DFT results

We ran DFT-PBEsol on K₂AuCoO₄ (Pm) and found that its transverse speed of sound in a polycrystal is 1.905 km/s and its elastic Debye temperature is 240.1 K.

We ran SOGGA11 on HfMoSi₂C₄ (P3m1) (-2% isotropic strain within the (0001) plane) (remark: doubtful: the average over energy may be far from the value at the Fermi level itself, and can even change the other way) and found that its density of states within about 0.2 eV of the Fermi level is 0.418 states/eV per atom.

We ran r2SCAN+SOC on In₆PSb₅ (P3m1) (remark: doubtful: it includes the strain energy of another functional's geometry) and found that its energy of formation is -0.23 eV/atom.

We ran DFT-HSE06 on MgHg₃RhNi (C2/m) (remark: without LO-TO splitting) and found that its top optical phonon is 291 cm-1.

We ran DFT-HSE06 on In₅P₂As₃ (I4̄m2) and found that its volume is 27.3 Å³/atom.

When ZrS₂Br₂ (C2/m) (-1% isotropic strain within the (001) plane) is calculated with rVV10, the lowest optical phonon at the zone centre (negative if imaginary) is 63.29 cm⁻¹.

We ran HISS on Ta₂W₃IrAl₂ (P4mm) and found that its calculated band gap is 0.00 eV.

When Ga₅P₃Sb₂ (R3m) (uniaxially strained by +1.6% along [112̄0]) is calculated with SevenNet-0 (machine-learned potential), the energy relative to the unstrained cell is 1.101 meV/atom and the uniaxial stress, positive in tension is 0.923 GPa.

When ZrZnAl2 (P4/mmm) is calculated with DFT-r2SCAN (remark: without LO-TO splitting), the top optical phonon is 334 cm-1.

We ran B3PW91 on tantalum pentoxide (Ta₂O₅) (Cmmm) (pressure: 3 GPa) and found that its calculated smallest direct gap is 4.485 eV. As measured, Ta2O5 (Amm2) at ambient pressure has a band gap of 4.0 eV (powder, diffuse reflectance).

When Y₃Ir₂Au (P4/mmm) is calculated with DFT-r2SCAN (remark: doubtful), the electron-phonon coupling constant λ is 0.250.

We ran r2SCAN+D4 on Li₂TeSeO₆F₂ (Cm) and found that its static permittivity is 5.5.

When RbNaO₆ (C2/m) is calculated with DFT-r2SCAN, the mean distance from the Na site to its 14 nearest neighbours is 2.797 Å.

We ran DFT-r2SCAN on RhSi2 (Fm-3m) and found that its volume is 15.0 Å³/atom.

We ran DFT-HSE06 on In₄P₃Sb (Pmm2) and found that its energy of formation is -0.28 eV/atom.

When In₃GaAl₂P₄As₂ (Cm) is calculated with vdW-DF3-opt1 (remark: doubtful: it includes the strain energy of another functional's geometry), the energy of mixing from Ga2AlP2As and In2AlP2As in the Cm structure is -4.458 meV/atom.

We ran r2SCANh on gadolinium niobate (GdNbO₄) (P2/c) and found that its volume is 12.5 Å³/atom.

We ran MACE-MPA-0 (machine-learned potential) on Tl₂BaSn₂Te₄ (C2/m) and found that its volume is 38.2 Å³/atom.

When MgLuZn (P6̄2m) (at the lattice parameters of MgLaZn) is calculated with r2SCAN+SOC, the calculated band gap is 0.00 eV.

We ran rVV10 on W₂Mo₂S₇Se (P3m1) and found that its mean electron mass is 0.70 m_e.

When Hf₄InGaC₂ (P6̄m2) is calculated with SevenNet-0 (machine-learned potential), the bulk modulus is 123 GPa.

When ZnPbAs2 (I-42d) is calculated with DFT-HSE06, the volume is 26.8 Å³/atom.

When YAlWO6 (P312) is calculated with PET-OMAD-S+D3(BJ) (machine-learned potential), the volume is 11.5 Å³/atom.

When SrAl₂B₂O₇ (R32) (at the lattice parameters of CaAl₂B₂O₇) is calculated with DFT-HSE06, the calculated smallest direct gap is 6.632 eV.

We ran DFT-HSE06 on TaRhNi (P6₃/mmc) and found that its bulk modulus is 266 GPa.

We ran LDA (VWN) on LiBeP (P4/nmm) (uniaxially strained by +0.75% along [001]) and found that its hole mass (harmonic mean over directions) is 0.355 m_e.

We ran Stillinger-Weber (force field) on ZnHgSTe (Pmm2) (remark: without LO-TO splitting) and found that its top optical phonon is 430 cm-1.

When Nb₂Mn (I4/mmm) is calculated with DFT-r2SCAN, the density is 8.549 g/cm³, the mean distance to the nearest neighbour is 2.664 Å, the lattice constant a is 3.107 Å, the lattice constant c is 9.691 Å and the mean distance from the Nb site to its 14 nearest neighbours is 2.920 Å.

We ran r2SCAN+rVV10 on Sn₃HgPb₂S₆ (P3̄1m) and found that its density of states within about 0.4 eV of the Fermi level is 0.227 states/eV per atom.

When Rb3SbF6 (R3) is calculated with DFT-PBEsol, the volume is 20.9 Å³/atom.

When In₂AlNAs₂ (P3m1) is calculated with DFT (LDA), the density of states within about 0.2 eV of the Fermi level is 0.119 states/eV per atom.

When W₂VSe₄Te₂ (P3m1) is calculated with PBEsol+SOC, the net moment is 0.10 μB/atom.